Computed values

| compound | symmetry | case | experiment | method | result |
|---|---|---|---|---|---|
| Ti3Ag2 | I4/mmm | - | - | PBEsol | calculated band gap 0.00 eV |
| CrPt<sub>2</sub>Cd | P4/mmm, #123 | - | - | MACE-MPA-0 (machine-learned potential) | volume 16.0 Å³ per atom |
| stannite Cu<sub>2</sub>CdSnS<sub>4</sub> | - | - | - | HSE06 | volume 21.6 Å³ per atom |
| C<sub>4</sub>H<sub>5</sub>BrN<sub>2</sub>O | P-1, #2 | biaxially strained by -3% in the (001) plane | unstrained C4H5BrN2O (P-1): volume = 11.53 Å³/atom (293 K, diffraction) | HSE06+D3 | volume 11.0 Å³ per atom |
| SrMg<sub>2</sub>Co<sub>4</sub>Si<sub>4</sub> | I-42m, #121 | under 5 GPa | - | PBEsol+DMFT | largest lasting moment of a d shell in the paramagnet 0.092 μB; largest instantaneous moment of a d shell 1.326 μB; mass enhancement of the quasiparticles 1.204 |
| MnPt3 | P4/mmm | +1.6% biaxial strain in the (001) plane | unstrained MnPt3 (Pm-3m): volume = 14.80 Å³/atom (diffraction) | PBEsol | volume 14.6 Å³ per atom |
| MgIrAgIn | P-43m, #215 | - | - | r2SCAN | density of states within about 0.4 eV of the Fermi level 0.333 states/eV per atom; energy relative to the F-43m order -7.914 meV/atom |
| delafossite AgScO2 | R-3m | - | - | PBEsol | electron effective mass 0.58 electron masses |